Calculated properties

VScAs2 in No. 166, +1.6% biaxial strain parallel to (0001), zero out-of-plane strain by PET-OMat-S (machine-learned potential) -> total energy per atom referenced to zero strain 5.258 meV per atom, mean in-plane stress (negative in compression) 2.795 GPa
SnCdO3 in No. 155, at 5 gigapascals by PBE+rVV10L+U -> calculated VBM–CBM gap 0.64 eV [observed: SnCdO3 (Pnma) at ambient pressure: optical gap 3.0 eV (at an unstated temperature)]